According to PBE, CeB6 (cerium hexaboride) [Pm-3m, #221] (+0.5% uniaxial strain along [111]) has a volume of 10.0 Å³ per atom. In the lab, unstrained CeB6 (Pm-3m) shows a volume of 10.14 Å³/atom (298 K, diffraction).
According to PBEsol, RuIn3 [P42/mnm, #136] (+1.5% uniaxial strain along [001]) (remark: doubtful: the gap is so narrow that the bands may be inverted) has an electron band mass of 0.63 m_e.
At the MACE-MPA-0 (machine-learned potential) level, PbFCl-type neodymium oxychloride shows a volume of 18.8 Å³ per atom. As measured, it has a volume of 18.25 Å³/atom (diffraction).
According to PBEsol, ScAlO3 (scandium aluminate) [Cm, #8] has a ρ of 3.581 g/cc, an average distance from each atom to its closest neighbor of 1.866 Å, an a-axis lattice constant of 12.51 Å, a b of 3.109 Å, a c-axis lattice parameter of 5.915 Å and a β angle of the conventional unit cell of 104.8 degrees. When ScAlO3 (perovskite, Pnma) is measured, the density is 4.28 g/cm³.